Simulation summary

We ran RPBE on the (011) surface of Lu2CoRuGa2 (Pmc21) and found that its nitrogen adsorption energy calculated with the RPBE functional is -0.90 eV.
We ran r²SCAN on orthorhombic PbSnO<sub>4</sub> (Pbcn) and found that its K<sub>0</sub> is 157 GPa.
We ran r²SCAN on monoclinic Nd(IO<sub>3</sub>)<sub>3</sub> (neodymium(III) iodate) (P2<sub>1</sub>/c) and found that its elastic shear modulus is 25 GPa and its E is 61 GPa.
We ran r²SCAN on monoclinic Ba<sub>2</sub>Cu<sub>2</sub>HfS<sub>5</sub> (C2/m) and found that its magnetization M is 0.00 Bohr magnetons per atom.
We ran r²SCAN on hexagonal ReAs<sub>2</sub> (P6<sub>3</sub>/mmc) and found that its formation energy from the elements is 0.06 eV per atom.
When tetragonal KCo<sub>2</sub>S<sub>2</sub> (I4/mmm) is calculated with r²SCAN, the volumetric mass density is 3.98 g/cm³, the energy relative to competing phases is 17 meV per atom, the atomisation energy per atom is 3.98 eV per atom and the D(E<sub>F</sub>) is 0.37 per eV per atom.
We ran r²SCAN on the (001) surface of orthorhombic MgPd<sub>8</sub>Sb<sub>2</sub> (Immm) and found that its surface formation energy is 1.23 J/m^2.
When Na5WSbS8 (P-4) is calculated with r²SCAN, the volumetric mass density is 3.04 g/cm³, the energy relative to competing phases is 13 meV per atom and the atomisation energy per atom is 3.58 eV per atom.
When the (100) surface of TaVO4 (I41md) is calculated with RPBE, the hydrogen adsorption energy calculated with the RPBE functional is 0.09 eV.
We ran derived from a search for surface states (r2SCAN) on trigonal SrCa<sub>2</sub>O<sub>3</sub> (P-3m1) and found that its fraction of the bulk semilocal band gap retained at the surface is 82 %.
When monoclinic LiSrAlN<sub>2</sub> (P2<sub>1</sub>/c) is calculated with PBEsol ΔSCF, scaled to measurement, the estimated position of the lowest-energy 4f–5d absorption of trivalent cerium is 2.06 eV.
When Ra2Zr6N9 (P-1) is calculated with r²SCAN, the magnetization M is 0.00 Bohr magnetons per atom.
We ran r2SCAN+rVV10 on hexagonal KLuO<sub>2</sub> (P6<sub>3</sub>/mmc) and found that its volumetric mass density is 6.77 g/cm³, its energy relative to competing phases is -174 meV per atom and its atomisation energy per atom is 5.85 eV per atom.
When the (01-11) surface of rhombohedral Mg<sub>3</sub>Ni<sub>3</sub>Al<sub>2</sub> (R-3m) (no spin) is calculated with r²SCAN, the surface formation energy is 1.53 J/m^2.
When a neutral oxygen monovacancy in monoclinic Ca<sub>2</sub>AlAsO<sub>6</sub> (P2<sub>1</sub>/c) (O-rich) is calculated with r²SCAN, the defect formation energy is 4.31 eV.
When orthorhombic RbHoCdSe<sub>3</sub> (Cmcm) is calculated with r2SCAN+rVV10, the volumetric mass density is 5.70 g/cm³ and the energy relative to competing phases is 23 meV per atom.
We ran r²SCAN on the (001) surface of tetragonal W<sub>2</sub>ReSi (P4/nmm) (slab: large) and found that its r2SCAN E<sub>ad</sub>(H<sub>2</sub>O) is -0.57 eV.
When hexagonal CsYTe<sub>2</sub> (P6<sub>3</sub>/mmc) is calculated with r2SCAN+rVV10, the volumetric mass density is 5.11 g/cm³, the energy relative to competing phases is -89 meV per atom and the atomisation energy per atom is 4.21 eV per atom.
We ran GGA-PBEsol on trigonal Hf<sub>4</sub>AgB<sub>6</sub>Bi (P3m1) and found that its magnetization M is 0.00 Bohr magnetons per atom.
We ran r2SCAN+rVV10 on a neutral Te vacancy in KBa3InAs2Te2 (P2/m) and found that its change in total cell magnetization due to one vacancy is 0.95 μB.
We ran r2SCAN+rVV10 on H2SiCO (Pnma) and found that its cell volume per atom is 9.7 Å³ per atom.
We ran r2SCAN+U+rVV10 on triclinic PbFe<sub>7</sub>(SO<sub>4</sub>)<sub>8</sub>(OH)<sub>7</sub>·H<sub>2</sub>O (P1) and found that its K<sub>0</sub> is 64 GPa.
When orthorhombic Sr<sub>20</sub>Ge<sub>11</sub> (Amm2) is calculated with r²SCAN, the formation energy from the elements is -0.62 eV per atom.
We ran r2SCANh on LiLa7Ta7IO32 (P1) and found that its magnetization M is 0.00 Bohr magnetons per atom.